Simulation summary

Within LAK ΔSCF on r²SCAN geometries, a Ga atom (neighbours O at 1.80, 1.81, 1.87 and 1.88 Å; nearest metal Zn at 2.91 Å; 2.34 Å from the defect) at interstitial H (charge +1; as a hydroxyl; nearest metals Ga at 2.3 Å, Ga at 2.7 Å, Zn at 2.7 Å, In at 2.8 Å and Zn at 3.0 Å) in a-InGaZnO4 cooled at a rate of 270 × 10¹² K/s (remark: not checked against measurements; a learned potential made the glass; without the cell's charged background, about 0.2 eV higher per unit of positive charge) is found to have a core-level Ga 2p binding-energy shift (relative to its element's mean in the defect-free film) of 0.43 eV. the decomposition of surface-bound CHCHCHCHC to surface-bound CHCCHCHC and hydrogen adatom on Ru(10-11) was studied in harmonic transition-state theory on RPBE//rev-vdW-DF2 (remark: the saddle is mainly another motion than the bond's breaking), where its log10 of the forward rate constant in s⁻¹ (200 °C) equals 5.1, its log10 of the forward rate constant in s⁻¹ (300 °C) equals 6.4, its log10 of the forward rate constant in s⁻¹ (400 °C) equals 7.4 and its log10 of the backward rate constant in s⁻¹ (300 °C, per site at unit coverages) equals 4.5. butanal adsorbed on β-Si3N4(0001) with 6.0 NH2 and 6.0 NH per nm² (coverage 0.67 per nm², intact) was studied in RPBE-D3//r²SCAN+rVV10 (remark: not checked against measurements; at best metastable, as a reacted form is lower in r2SCAN+rVV10), where its adsorption energy (negative if bound) equals -0.52 eV. Within r²SCAN ΔSCF on r²SCAN+rVV10 geometries, a C atom (bonded to 3 H and Al; C-Al 1.99 Å) of intact adsorbed AlMe3 on amorphous HfO2 bearing 6.7 OH groups per square nanometer (coverage = 0.84/nm2) (remark: not checked against measurements; one small patch, and a learned potential made the glass; a bond of the surface opens) is found to have a core-level C 1s binding-energy shift (relative to C bonded to 3 H and Al in gaseous AlMe3) of -1.49 eV, an initial-state part of the C 1s shift (relative to C bonded to 3 H and Al in gaseous AlMe3) of -0.57 eV and a final-state (screening) part of the C 1s shift (relative to C bonded to 3 H and Al in gaseous AlMe3) of -0.92 eV. The Mg–H complex (Mg_Si–H_i) in α-quartz SiO2 [No. 154] (charge 0, spin 1/2, about C1 symmetry, nucleus: Mg with 4 O at 1.80 to 1.99 Å, part of the defect, 1.89 Å from the atom with the most spin) was studied in PBEsol on HSE06 geometries, where its quadrupole coupling eQVzz/h of ²⁵Mg equals -19.2 MHz and its net spin on the atom (in its Voronoi cell) equals -0.005 electrons. An interstitial N atom (N_i) in α-Al2O3 (charge +3, atom: O with 1 N at 1.43 Å and 2 Al at 1.94 to 1.97 Å, 1.4 Å from the defect) was studied in r²SCAN (remark: metastable, as the same atoms form a lower defect), where its Bader charge of O (ground state) equals -1.03 e and its change in the Bader charge of O (from the perfect crystal) equals 0.64 e. the reaction SiH2OC(CH3)(CHC(CH3)(O))* → acac* + SiH2* on Mo(111) (acac: acetylacetonate) was studied in rev-vdW-DF2 (remark: this method missed its lab check; the barrier may be too low, as DFT didn't follow the whole path), where its activation barrier from the adsorbed reactant equals 0.46 eV. Experiment gives Pt2Si (I4/mmm) a work function of 5.17 eV (photoemission in ultrahigh vacuum). the tetragonal Pt2Si(112) surface [No. 139] (axes: 4.0 × 4.0 × 6.0 Å) was studied in RPBE//rev-vdW-DF2 (remark: not checked against measurements), where its work function equals 5.09 eV. Within r²SCAN-D4//ωB97X-D3(BJ), the fragmentation of gaseous Pd(OH) into Pd⁻ and OH upon electron attachment (remark: not checked against measurements) is found to have a thermochemical threshold energy at 0 K of 1.83 eV. Within a collision-limit estimate on r²SCAN-D4//PBE0-D3(BJ), the gas-phase reaction CuCp(py) → CuCp + pyridine (py: pyridine) (remark: not checked against measurements) is found to have a log10 of an upper bound on the high-pressure rate constant in s⁻¹ (200 °C) of -4.4, a log10 of an upper bound on the high-pressure rate constant in s⁻¹ (300 °C) of -0.7 and a log10 of an upper bound on the high-pressure rate constant in s⁻¹ (400 °C) of 1.9. The reaction SiH4(g) → SiH3* + H* (dissociative adsorption; SiH3 goes to the C atom and H to the Si atom) at an atom of a step's edge and the lower terrace's nearest (bare C and bare Si) on 4H-polytype SiC, (0001) surface with bilayer steps, remaining dangling bonds terminated by H (slab model with a 2.62 nm² lateral cell) was studied in transition-state theory on HSE06-D3(BJ)//r²SCAN+rVV10 (remark: r2SCAN+rVV10 missed its lab check on barriers), where its log10 of the rate of crossing the barrier in s⁻¹ (from the gas at 1 Torr, per free site, 1100 °C) equals 4.3, its log10 of the rate of crossing the barrier in s⁻¹ (from the gas at 1 Torr, per free site, 1350 °C) equals 4.4 and its log10 of the rate of crossing the barrier in s⁻¹ (from the gas at 1 Torr, per free site, 1600 °C) equals 4.4. Within transition-state theory on RPBE//r²SCAN+rVV10, the reaction SiCl3* → SiCl2* + Cl* (decomposition of an adsorbed fragment; the group's Cl moves to a surface Si atom that is two bonds from its site, and its Si atom bonds to a surface Si atom that is two bonds from its site) at the two atoms of one dimer (Si-SiCl3 and Si-Cl) on (001)-(2×1) surface of Si, clean away from the reaction site (slab model with a 2.36 nm² lateral cell) (remark: r2SCAN+rVV10 missed its lab check on barriers; a state with two lone dangling bonds may have a lower, spin-polarized form) is found to have a log10 of the rate constant of crossing the barrier in s⁻¹ (400 °C) of 6.6, a log10 of the rate constant of crossing the barrier in s⁻¹ (600 °C) of 8.0, a log10 of the rate constant of crossing the barrier in s⁻¹ (800 °C) of 9.0 and a log10 of the rate constant of crossing the barrier in s⁻¹ (1000 °C) of 9.6. Within transition-state theory on rev-vdW-DF2//r²SCAN+rVV10, the reaction Mo(NtBu)2(NMe2)2 → Mo(NtBu)(NMe2)2* + NtBu* (Mo(NtBu)2(NMe2)2 = bis(tert-butylimido)bis(dimethylamido)molybdenum) at a full inhibitor layer of ethanol (bound by EtOH → C2H5O* + ½ H2; 6.7 per nm²) on bare W(110) (1.48 nm² cell, gas at 10 Pa) (remark: not checked against measurements; a structure isn't fully relaxed; from a constrained structure, not a true saddle; its electronic state is in doubt; the final products' energy is unknown; the inhibitors move aside, over an unknown barrier; with estimated vibrations) is found to have a log10 of the net rate per site in s⁻¹, ignoring competing reactions (150 °C) of -91.6, a log10 of the net rate per site in s⁻¹, ignoring competing reactions (250 °C) of -75.4 and a log10 of the net rate per site in s⁻¹, ignoring competing reactions (350 °C) of -64.3. Within r²SCAN on HSE06 geometries, C on N's site next to a vacancy of N in wurtzite AlN [P63mc] (charge -1, spin 1/2, about Cs symmetry, nucleus: C with 4 Al at 1.90 to 1.92 Å, part of the defect, 3.54 Å from the atom with the most spin) (remark: in a test radical the isotropic part was over 25% off the all-electron value) is found to have an isotropic ¹³C hyperfine coupling a of -5.15 MHz and an axial ¹³C hyperfine coupling b (A∥ = a + 2b) of 0.03 MHz.